Calculated properties

Formula & Symmetry & System & lab value & Theory & Remark & Result \\
\hline
In4CuAg & I422, No. 97 & uniaxial strain ∥ [001]: +2% & - & vdW-DF-C09 & - & calculated band gap 0.00 eV \\
Zn2CdMg3O6 & Cm, No. 8 & ε_biax = +2.4% in the (001) plane & - & PBEsol & - & lattice constant a 17.69 Å; lattice constant b 3.387 Å; lattice constant c 5.081 Å; density 4.495 g/cm³; mean distance to the nearest neighbour 1.998 Å; shortest distance from Mg to its first shell of neighbours 1.950 Å \\
NiRuTiSi2 & I-4m2, No. 119 & - & - & SCAN & - & density of states within about 0.2 eV of the Fermi level 0.542 states/eV per atom \\
Sb2S3 & R-3m, No. 166 & ε_biax = -0.5% in the (0001) plane & - & PBE+D3(BJ) & - & energy relative to the unstrained cell 0.413 meV/atom; mean in-plane stress, positive in tension -0.553 GPa \\
8H-SiC & P6_3mc, No. 186 & initial symmetry P63mc & SiC (phase not stated): Knoop hardness = 2480 kgf/mm², or 24.32 GPa (nominal value), longitudinal speed of sound = 11.7 km/s (ceramic, armour-grade tile, density 3.155 g/cm3, ultrasonic), transverse speed of sound = 7.27 km/s, Debye temperature = 1150 K (300 K); SiC (α, P63mc): Poisson's ratio = 0.19 (ceramic) & non-SCC DFTB (tight binding) & - & elastic constant C44 168.5 GPa; Poisson's ratio (Hill average) 0.141; Vickers hardness (empirical estimate) 28.14 GPa; longitudinal speed of sound in a polycrystal 11.89 km/s; transverse speed of sound in a polycrystal 7.682 km/s; elastic Debye temperature 1145 K \\
beta-quartz GeO2 & P6222 & - & GeO2 (rutile, P42/mnm): band gap = 4.68 eV (10 K, optical absorption) & MS2 & - & calculated smallest direct gap 3.401 eV \\
Sr6Mn3SnO14 & Amm2 & - & - & PBE+U & - & volume 13.2 Å³ per atom \\
GaAlSc2N4 & P-1, No. 2 & P-1 site ordering, fraction of unlike pairs = 80% & - & r2SCAN+rVV10 & - & calculated band gap 1.45 eV \\
Fe2BiTiO6 & R3, No. 146 & ε_biax = +4.5% in the (0001) plane & - & SevenNet-l3i5 (machine-learned potential) & - & energy relative to the unstrained cell 39.22 meV/atom; mean in-plane stress, positive in tension 6.680 GPa \\
AlCu2Ni & F-43m, No. 216 & - & - & PBEsol & - & lattice constant a 5.705 Å; density 7.612 g/cm³; mean distance to the nearest neighbour 2.470 Å; shortest distance from Al to its first shell of neighbours 2.470 Å; longest distance from Al to its first shell of neighbours 2.470 Å \\
SnSi3O8 & R3m & - & - & rigid-ion Morse (force field) & - & lowest optical phonon at the zone centre (negative if imaginary) -171.2 cm⁻¹ \\
Ni3Sn2Bi2 & Cm & - & - & PBEsol & - & shortest distance from Ni to its first shell of neighbours 2.511 Å; longest distance from Ni to its first shell of neighbours 2.886 Å \\
CuAu-type BiNa & - & - & - & PBE & - & lowest optical phonon at the zone centre (negative if imaginary) 98.28 cm⁻¹ \\
Au2AgN & P4/mmm, No. 123 & (001) in-plane biaxial strain of +1%, no out-of-plane cell relaxation & - & HSE06+D3(BJ) & doubtful: it includes the strain energy of another functional's geometry & energy relative to the unstrained cell 3.811 meV/atom \\
cubic TaNaO3 & Pm-3m, No. 221 & (001) in-plane biaxial strain of +3%, no out-of-plane cell relaxation & - & LDA & doubtful & lowest optical phonon at the zone centre (negative if imaginary) -171.4 cm⁻¹ \\
Y2PtPdBi2 & R3m & +3.38% shear strain between [11-20] and [1-100] & - & PET-OMat-S (machine-learned potential) & - & energy relative to the unstrained cell 3.768 meV/atom; shear stress 1.396 GPa \\
NiPt & R-3m, No. 166 & - & Ni0.5Pt0.5 (alloy, Fm-3m): ordered moment = 0.28 μB (for Ni, magnetic diffuse neutron scattering) & revTPSS & - & density of states within about 0.2 eV of the Fermi level 1.152 states/eV per atom; mean Fermi velocity 3.832 10⁵ m/s; spin polarisation near the Fermi level -61.79 %; largest spin moment on one atom 0.802 μB \\
Mo3WS3Se5 & P3m1, No. 156 & under +3% shear between [0001] and [1-100] & - & PBE+D3(BJ) & doubtful: the gap is so narrow that the bands may be inverted & mean electron effective mass 0.63 electron masses \\
WGeSi & Amm2 & +2% uniaxial strain along [010] & - & r²SCAN & - & energy relative to the unstrained cell 6.891 meV/atom; uniaxial stress, positive in tension 7.883 GPa \\
In4Te2SeS & P3m1 & - & - & PET-OMat-S+D3(BJ) (machine-learned potential) & - & elastic constant C44 10.71 GPa \\
Ru4LaP12 & Im-3, No. 204 & (111) in-plane biaxial strain of -2.4%, no out-of-plane cell relaxation & - & PBEsol & - & density of states within about 0.4 eV of the Fermi level 0.178 states/eV per atom; energy relative to the unstrained cell 25.35 meV/atom; mean in-plane stress, positive in tension -11.58 GPa \\
FeS & P-62c, No. 190 & - & - & LDA & - & net magnetic moment 0.41 μB per atom \\
CrLi2F6 & P4_2/mnm, No. 136 & uniaxial [001] strain of +1%, laterally clamped & - & PBEsol & - & calculated band gap 0.00 eV \\
CdPbSSe & P3m1 & - & - & PBE & - & volume 32.5 Å³ per atom \\